First-principles data

| crystal | symmetry | system | method | remark | electron work function [eV] | expt. |
|---|---|---|---|---|---|---|
| (100)-oriented PtNiGe surface | No. 119 | 9.7 Å slab | PBEsol | - | 5.0 | - |
| VO2(R) | - | (100)-oriented surface, 6.9 Å slab | PBE | - | 5.7 | VO2 (P21/c): work function 4.81 eV |
| (010)-oriented TaMo3N4 surface | No. 12 | 7.2 Å slab | PBEsol | - | 4.1 | - |
| SnBi | - | (001) film, about 10 Å thick, with Zn for the outermost Sn | r2SCAN | - | 4.0 | - |
| NaCO2 | P21/c | (001) surface, 20.8 Å film | HSE06 | doubtful | 4.5 | - |
| TaSn2S3Se3 | - | I-for-S substitution (I_{S}) (site 1 of 3) in a sheet, on 1 of 9 sublattice sites | PBEsol | doubtful | 5.3 | - |
| NiAl | - | thin (11-20)-oriented layer, approx. thickness: 8 Å, orientation: {110} (parent cubic basis), substitution: Sn for outermost Al | r2SCAN | - | 4.6 | - |
| (110)-oriented ordered InTe0.5Se0.5 surface | No. 123 | 12.2 Å slab | PBE | - | 4.5 | - |
| FeBiI | Pmn21 | (100) surface, 9.3 Å film | PBE | - | 4.2 | - |
| (010)-oriented TiPtCuAl3 surface | No. 38 | 3.7 Å slab | PBEsol | - | 4.0 | - |
| BiSbSe2Te | - | Cl substituting for Se (next to 1 Bi and 2 Sb) in a sheet, 1 in 8 | PBE+D3 | doubtful | 4.6 | - |
| (001)-oriented Au surface | - | 22.4 Å slab | revPBE | - | 4.9 | work function 5.47 eV (fcc, single crystal, (001) face) |
| fcc Ir | Fm-3m | (001) surface, 5.8 Å film | PBE | - | 5.4 | work function 5.67 eV (fcc, single crystal, (001) face) |
| HfCoNiSi2 | I-4m2 | (100) surface, 7.4 Å film | r2SCAN | doubtful: the cells may differ in a second way, such as a distortion that only some of them made, so their differences needn't come from the stated change | 4.5 | - |
| (001)-oriented C49-TiSi2 surface | - | 7.1 Å slab | PBEsol | - | 4.5 | TiSi2 (Fddd): work function 3.95 eV |
| CuH2 | P42/mnm | (100) surface, 10.4 Å film | LDA | - | 5.3 | - |
| (110)-oriented B2 CoAl surface | No. 221 | 8.0 Å slab | PBE | - | 5.0 | - |
| LaTe3 | Cmcm | sheet, 2 layers | PBE+D4 | - | 5.0 | LaTe3 (Cmcm): work function 4.7 eV (film, 20 nm, (010) face, Kelvin probe force microscopy immediately after exfoliation) |
| HfSTe | - | sheet | PBEsol | doubtful | 4.7 | - |
| (010)-oriented TiRuO4 surface | No. 65 | 13.2 Å slab | PBEsol | doubtful | 5.6 | - |
| Cu | - | thin (110)-oriented layer, thickness ~9 Å, Pd replacing the outermost Cu atoms | r2SCAN | - | 4.7 | - |
| HfZrTaSe6 | Cm | sheet, 2 layers | optB88-vdW | - | 5.1 | - |
| (111)-oriented fluorite-type AuGa2 surface | - | 14.1 Å slab | r2SCAN | - | 4.4 | - |
| TiNbO4 | Cmmm | (010) surface, 6.8 Å film | PBE | - | 4.2 | - |
| (010)-oriented Pt2Mo-type VNi2 surface | No. 71 | 5.3 Å slab | r2SCAN | - | 4.5 | - |
| (110)-oriented RuCo3Al4 surface | No. 123 | 6.1 Å slab | PBEsol | - | 4.9 | - |
| TaN | - | thin (10-10)-oriented layer, ~8 Å thick | r2SCAN | - | 4.5 | - |
| (100)-oriented PtPdSi surface | No. 119 | 6.1 Å slab | PBE | - | 4.9 | - |
| (10-10)-oriented HfZr2N3 surface | No. 164 | 8.4 Å slab | vdW-DF2 | - | 3.6 | - |
| CuScAsCl | No. 160 | two-dimensional structure, 3-layer | optB88-vdW | doubtful | 3.9 | - |
| PdTe2 | Pa-3 | (111) surface, 11.4 Å film | r2SCAN | - | 5.1 | - |
| (10-10)-oriented ordered Zr0.5Ti0.5N surface | No. 166 | 5.4 Å slab | PBEsol | - | 3.4 | - |